Calculated properties

DFT (r2SCAN) gives tetragonal sodium tantalate a formation energy of -2.90 eV per atom. As measured, NaTaO3 (orthorhombic perovskite, Pnma) has a formation enthalpy of -1378 kJ/mol (powder, 298 K, oxide melt solution calorimetry with thermochemical cycle).

r²SCAN+DMFT at 600 K with a fixed double counting gives tetragonal Al2CoMn (I4/mmm) (double counting: fixed, bands: r2scan, kelvin: 600) a magnetic ions' share of the states at the poorer edge of the gap by DMFT, taken as 0 if there is no gap or a wide band sets it of 0.00 %.

DFT (r2SCAN) gives Sr2CaTeO6 (P21/c) a formation energy of -2.62 eV per atom.

DFT (r2SCAN) gives the (0 1 0) orthorhombic Ti2ZrGe surface (Cmcm) a surface energy of 1.75 J/m².

PBEsol+DMFT at 600 K predicts that Fe2SiO4 (Pnma) has a share of one kind of magnetic ion in the states at the poorer edge of the gap by DMFT of 0.00 %.

r²SCAN+U predicts that the (01-11) trigonal MnBa2F6 surface (P-3m1) has a surface energy of 0.51 J/m².

DFT (r2SCAN) predicts that cubic Cs3OCl (Pm-3m) has a volume of 37.7 Å³ per atom. As measured, Cs3OCl (Pnma) has a volume of 34.30 Å³/atom (diffraction).

DFT (r2SCAN) gives Li2CdSiS4 (Pmn21) a computed band gap of 3.23 eV. In experiments on it, the band gap is 3.76 eV.

r²SCAN+rVV10 predicts that tetragonal Pb2HgMgAs4 (I-4) has a bulk modulus of 50 GPa.

hybrid DFT (HSE06) predicts that tetragonal Sr2OTe (P4/nmm) has a formation energy of -2.36 eV per atom.

r²SCAN+rVV10 gives trigonal CoTmBr (P-3m1) (remark: 4f moments left out) a net moment of a free layer of 17.2 μB per nm².

r²SCAN+rVV10 gives monoclinic AlTb4Te3 (P2/c) (remark: 4f levels left out) a computed band gap of 0.00 eV.

DFT (r2SCAN) gives tetragonal Mo2Ta (I4/mmm) a magnetic moment of 0.00 μB per atom.

DFT (r2SCAN) predicts that the (0001) trigonal VTi4Ge3 surface (P-31m) has a work function of 3.43 eV.

r²SCAN+U predicts that cubic double perovskite TaCrSr2O6 has a volume of 12.3 Å³ per atom.

the RPA on formation and cohesion (on r²SCAN's orbitals) predicts that Ca2Cu6P5 (I4/mmm) has a cohesive energy by the RPA of 3.52 eV per atom and a formation energy by the RPA of -0.489 eV per atom.